| compound | space group | method | V/N [Å³ per atom] | measured |
|---|---|---|---|---|
| MnRhSb | P4/nmm | r2SCAN | 18.4 | MnRhSb (F-43m): volume 19.34 Å³/atom (diffraction) |